HSE06 run on CdHgS2 (R3m) finished: computed largest energy gap near the Fermi level = 1.217 eV, computed energy of the lowest unoccupied state relative to the highest occupied state = 1.217 eV
HSE06 run on monoclinic In3GaP2As2 (Pm), neutral antisite indium on the gallium sublattice, supercell size: 32 atoms finished: computed largest energy gap near the Fermi level = 0.879 eV, computed energy of the lowest unoccupied state relative to the highest occupied state = 0.879 eV
PW91 run on Ga6Te3SeS2, neutral Te-on-S antisite in a sheet, 36-atom cell finished: computed largest energy gap near the Fermi level = 1.258 eV, computed energy of the lowest unoccupied state relative to the highest occupied state = 1.258 eV
AM05 run on trigonal Al2PAs (P3m1) finished: computed largest energy gap near the Fermi level = 1.679 eV, computed energy of the lowest unoccupied state relative to the highest occupied state = 1.679 eV
HSE06 run on monoclinic Ba2MnO3 (C2/c), chromium at the manganese position, site fraction 1/4 (remark: not the ground state) finished: computed largest energy gap near the Fermi level = 2.088 eV, computed energy of the lowest unoccupied state relative to the highest occupied state = 2.088 eV, total magnetization of the cell = 19 μ_B, max. atomic spin moment ms = 3.908 μ_B
HSE06 run on ZrSiO4 (C2), Ga substituting for Si, 25% Ga finished: computed largest energy gap near the Fermi level = 3.099 eV, computed energy of the lowest unoccupied state relative to the highest occupied state = 2.606 eV, total magnetization of the cell = 1 μ_B, max. atomic spin moment ms = 0.444 μ_B [lab value: undoped ZrSiO4 (body-centred tetragonal, I41/amd): band gap 6.5 eV (approximate)]
HSE06@PBE run on RbNaH2O2 (Pm) finished: computed largest energy gap near the Fermi level = 4.237 eV, computed energy of the lowest unoccupied state relative to the highest occupied state = 4.237 eV
r2SCAN+rVV10 run on tetragonal Mn3O4 (I4_1/amd) finished: computed largest energy gap near the Fermi level = 0.688 eV, computed energy of the lowest unoccupied state relative to the highest occupied state = 0.688 eV
HSE06@PBE run on SbNbO4 (Pna21) finished: computed largest energy gap near the Fermi level = 4.065 eV, computed energy of the lowest unoccupied state relative to the highest occupied state = 4.065 eV [lab value: band gap 3.1 eV (powder, diffuse reflectance)]
HSEsol run on cristobalite-type BPO4 (I-4), germanium at the phosphorus position, site fraction 1/5 finished: computed largest energy gap near the Fermi level = 6.983 eV, computed energy of the lowest unoccupied state relative to the highest occupied state = 0.346 eV, total magnetization of the cell = 1 μ_B, max. atomic spin moment ms = 0.194 μ_B
PBE run on monoclinic Mg6Zn6S5ClSe6 (Cm), far configuration finished: computed largest energy gap near the Fermi level = 1.651 eV, computed energy of the lowest unoccupied state relative to the highest occupied state = 0.000 eV
LDA run on orthorhombic Al3As2Sb (Imm2) finished: computed largest energy gap near the Fermi level = 1.098 eV, computed energy of the lowest unoccupied state relative to the highest occupied state = 1.098 eV